Within r²SCAN+rVV10, tetragonal Fe8Co2SnGe (space group I4/mmm) (remark: doubtful: it includes the strain energy of another functional's geometry) is found to have a formation energy from the elements of 0.06 eV atom⁻¹. monoclinic HgPb2Cl4 (space group C2/m) was studied in PET-OMAD-S (machine-learned potential) (remark: without LO-TO splitting), where its ω_max(Γ) equals 186 cm^-1. Within HSE06 hybrid DFT, orthorhombic WAlO4 (space group Cmmm) (remark: doubtful) is found to have a calculated VBM–CBM gap of 0.80 eV. Within PET-OMat-S (machine-learned potential), orthorhombic Na2GeBr2Cl2 (space group Cmmm) is found to have a mean atomic volume of 28.1 Å3/atom. Within vdW-DF-C09, cubic KTaO3 (KTO) (space group Pm-3m) (-1.2% uniaxial strain along [001]) is found to have a mean atomic volume of 12.6 Å3/atom. Experimentally, unstrained KTaO3 (Pm-3m) has a volume of 12.69 Å³/atom (298 K, diffraction). Within r²SCAN+rVV10, orthorhombic V2B3 (space group Cmcm) (+3% uniaxial strain along [100]) is found to have a mean atomic volume of 8.4 Å3/atom. As measured, unstrained V2B3 (Cmcm) has a volume of 8.41 Å³/atom (diffraction). monoclinic TaWMoP3 (space group Cm) was studied in r2SCAN meta-GGA, where its electron-phonon coupling parameter equals 0.355 and its electronic MFP λ_e (T = 300 K) equals 6.755 nm. Ta2Nb2MoP5 (space group P-6m2) was studied in DFT (PBEsol), where its lowest optical-branch frequency at the BZ center (negative for an imaginary mode) equals 87.92 cm^-1, its phonon resistivity ρ_ph perpendicular to c at T = 300 K equals 28.27 micro-ohm cm, its 300 K lattice-scattering resistivity along c equals 27.05 micro-ohm cm, its electron-phonon coupling parameter equals 0.172 and its electronic MFP λ_e (T = 300 K) equals 12.82 nm. Within DFT (PBEsol), tetragonal Ti2Ir3Ga (space group P4/mmm) (remark: doubtful: the cell is unstable against strain in DFT) is found to have an elastic stiffness constant C11 of 112.8 GPa, an elastic stiffness constant C12 of 380.5 GPa, an elastic stiffness constant C13 of 185.2 GPa, an elastic stiffness constant C33 of 416.6 GPa and an elastic stiffness constant C44 of 92.27 GPa. HfMoSn2S8 (space group C2/m) (+1.5% biaxial strain in the (010) plane) was studied in HSE06 hybrid DFT, where its mean atomic volume equals 23.6 Å3/atom. Within r2SCAN meta-GGA, cubic HfCo3 (space group Pm-3m) (remark: without LO-TO splitting) is found to have an ω_max(Γ) of 247 cm^-1. Within DD-PBE0, monoclinic Ag2ZnGeS4 (space group Pc) (on the lattice of Ag2ZnSiS4) is found to have a calculated minimum direct band gap of 2.374 eV. Experimentally, unstrained Ag2ZnGeS4 (tetragonal, I-42m) has a band gap of 2.5 eV. Within r2SCAN meta-GGA, monoclinic B3PAsSb (space group Cm) (+0.8% uniaxial strain along [100]) is found to have a cell parameter a of 11.47 Å, a b of 3.425 Å, a unit-cell parameter c of 4.868 Å, a density of 5.003 g/cm3, an average distance from each atom to its closest neighbor of 2.035 Å and a shortest Sb–X distance (X in the first shell) of 2.214 Å. SiSe2 (space group Pa-3) was studied in DFT (PBEsol), where its mean atomic volume equals 19.1 Å3/atom. In experiments on SiSe2 (Ibam), the volume is 28.28 Å³/atom (diffraction). monoclinic PbCd3Te4 (space group Cm) was studied in r²SCANh, where its mean atomic volume equals 35.8 Å3/atom. Within DFT-LDA, cinnabar-type cadmium telluride (space group P3_121) (+1% uniaxial strain along [1-100]) is found to have a lowest optical-branch frequency at the BZ center (negative for an imaginary mode) of 10.96 cm^-1. Within r2SCAN meta-GGA, orthorhombic Nb3Cu (space group Cmmm) is found to have a density of 8.624 g/cm3, an average distance from each atom to its closest neighbor of 2.707 Å, a cell parameter a of 3.435 Å, a b of 4.277 Å, a unit-cell parameter c of 8.973 Å and a mean distance d_avg of the 14 nearest atoms from the Cu site of 2.896 Å. cubic cesium cadmium chloride (space group Pm-3m) was studied in HSE06 hybrid DFT, where its calculated VBM–CBM gap equals 3.10 eV. Measurements on CsCdCl3 (P63/mmc) find an optical gap of 4.75 eV (optical absorption). Within DFT-LDA, tetragonal ZrInSi2 (space group P4/mmm) (on the lattice of ZrInAl2) (remark: doubtful) is found to have a mean magnitude of the group velocity on the Fermi surface of 6.199 10⁵ m/s. Within DFT (PBEsol), orthorhombic Zr4CN3 (space group Amm2) is found to have a N(E) within ~0.2 eV of E_F of 0.645 states/eV per atom, a Hill shear modulus of 100.8 GPa, an E_VRH of 263.6 GPa, a Poisson's ratio ν_H in the Hill approximation of 0.307, a longitudinal wave velocity of the polycrystalline aggregate of 7.172 km/s and a transverse elastic wave velocity in the polycrystal of 3.783 km/s. orthorhombic LaInS2 (space group Amm2) was studied in r2SCAN meta-GGA, where its formation energy from the elements equals -1.68 eV atom⁻¹. monoclinic ordered PbSi0.5Ge1.5 (space group Cm) was studied in DFT (PBEsol), where its N(E) within ~0.2 eV of E_F equals 0.115 states/eV per atom, its Hill shear modulus equals 27.07 GPa, its E_VRH equals 68.84 GPa, its Poisson's ratio ν_H in the Hill approximation equals 0.272, its longitudinal wave velocity of the polycrystalline aggregate equals 3.611 km/s and its transverse elastic wave velocity in the polycrystal equals 2.022 km/s. triclinic MgZnCdO3 (space group P1) was studied in WC, where its calculated VBM–CBM gap equals 0.95 eV. orthorhombic PdAg5 (space group Cmmm) (+0.8% biaxial strain in the (100) plane) was studied in DFT (PBEsol), where its mean atomic volume equals 16.3 Å3/atom. tetragonal YSeF (yttrium fluoroselenide) (space group P4/nmm) was studied in DFT (PBEsol), where its lowest optical-branch frequency at the BZ center (negative for an imaginary mode) equals 99.01 cm^-1. Ta2Nb2AsN3 (space group Pmm2) (-0.8% biaxial strain in the (001) plane) was studied in MACE-MPA-0 (machine-learned potential) (remark: doubtful: it relaxed to a cell whose proportions differ from the given one's by over 8%), where its energy difference ΔE with respect to the unstrained lattice equals 1.919 meV per atom and its mean biaxial stress (tension positive) equals -3.003 GPa. cubic CdAg5 (space group F-43m) was studied in r2SCAN meta-GGA, where its formation energy from the elements equals 0.11 eV atom⁻¹. Within r2SCAN meta-GGA, Co2FeSi (space group Fm-3m) (-3.6% uniaxial strain along [001]) is found to have a mean atomic volume of 10.8 Å3/atom. Within r2SCAN meta-GGA, half-Heusler NbIrGe is found to have an effective mass of electrons of 0.25 mₑ. Sr2CuO3 (space group Immm) (-1.2% biaxial strain in the (001) plane) was studied in EV93, where its N(E) within ~0.2 eV of E_F equals 0.121 states/eV per atom. Within SevenNet-l3i5 (machine-learned potential), hexagonal Hf4N2AsSb (space group P-6m2) (remark: doubtful: it relaxed to a cell whose proportions differ from the given one's by over 8%) is found to have a Hill shear modulus of 51.72 GPa, an E_VRH of 140.7 GPa, an elastic stiffness constant C11 of 228.2 GPa, an elastic stiffness constant C12 of 120.7 GPa, an elastic stiffness constant C13 of 139.6 GPa and an elastic stiffness constant C33 of 259.0 GPa. orthorhombic ZrTiPbN2 (space group Cmcm) was studied in BEEF-vdW, where its formation energy from the elements equals -0.88 eV atom⁻¹.